SevenNet-0+D3(BJ) (machine-learned potential) run on Rb4Li2BiSb (Amm2, orthorhombic) finished: volume = 39.2 Å³/atom
r2SCAN+SOC run on Ag7Sn (Fm-3m, cubic), (111) in-plane biaxial strain of +1% finished: volume = 18.2 Å³/atom
r2SCAN run on Ta4ZrTi3Si4 (C2/m, monoclinic) finished: volume = 16.1 Å³/atom
optB88-vdW run on zinc oxide (ZnO) (I4/m, tetragonal) finished: volume = 14.5 Å³/atom [experiment: ZnO (P63mc): volume 11.90 Å³/atom (293 K, diffraction)]
r2SCAN run on stannite Cu2ZnGeS4 (I-42m), -0.5% biaxial strain in the (001) plane finished: volume = 18.4 Å³/atom
SOGGA run on ScZrSnC (P63mc, hexagonal) finished: volume = 17.5 Å³/atom
HSE06 run on Pb2Zn2Se3Te (R3m, rhombohedral) finished: volume = 31.9 Å³/atom
PBEsol run on Rb2SnBrCl3I2 (Fmm2) finished: volume = 34.4 Å³/atom
MACE-MPA-0 (machine-learned potential) run on MgZnCd2Te2Se2 (Cm, monoclinic) finished: volume = 31.0 Å³/atom
PBEsol run on dizirconium silicide (Zr2Si) (I4/mcm, tetragonal), (001) in-plane biaxial strain of -1.6% finished: volume = 18.5 Å³/atom [experiment: unstrained Zr2Si (I4/mcm): volume 19.29 Å³/atom (diffraction)]
BEEF-vdW run on ScPt2In (I-4m2, tetragonal) finished: volume = 18.1 Å³/atom
LDA run on zirconium monogermanide (ZrGe) (Fm-3m, cubic) finished: volume = 19.3 Å³/atom